DFT results

Crystal & Space group & System & Functional & Remark & Calculated minimum direct band gap [eV] & lab value \\
\hline
Zn3SeTe2 & P3m1 & - & HSEsol & - & 1.454 & - \\
GeSiW & P3$_2$12, #153 & +1.5% uniaxial strain along [0001], other dimensions held & r2SCAN+D3(BJ)-ATM & doubtful: the gap is so narrow that the bands may be crossed or inverted & 0.578 & - \\
HSi & P$\bar{3}$m1, #164 & -3% biaxial strain in the (0001) plane, other dimensions held & HSE06@PBE & - & 2.988 & - \\
bronze-phase titanium dioxide & - & - & GFN1-xTB (tight binding) & - & 2.124 & TiO2 (anatase, I41/amd): smallest direct gap 3.98 eV (experiment quoted from earlier work) \\
In$_2$SSe & R3m, #160 & -1.5% uniaxial strain along [0001] & HSE06@PBE & - & 0.986 & - \\
CdHgMg$_3$SSe$_4$ & Pm, #6 & +2.4% biaxial strain in the (001) plane & HSE06@PBE & - & 1.496 & - \\
HfO$_8$Si$_2$Ti & I$\bar{4}$m2, #119 & - & DFT-HSE06 & - & 4.185 & - \\
aluminum tantalate (AlTaO$_4$) & I$\bar{4}$m2, #119 & - & DFT-PBE & - & 2.533 & - \\
SnZnO2 & P3m1 & - & PBEsol+U & - & 0.884 & - \\
GeSi & P3m1, #156 & - & r2SCAN+rVV10 & - & 1.159 & - \\
indium monosulfide (InS) & Pnnm, #58 & +3.6% biaxial strain in the (100) plane & PBE+D2 & - & 1.399 & unstrained InS (Pnnm): smallest direct gap 2.45 eV (single crystal, 290 K, electroreflectance) \\
α-germanium nitride & - & at 4 GPa & DFT-PBEsol & - & 2.452 & - \\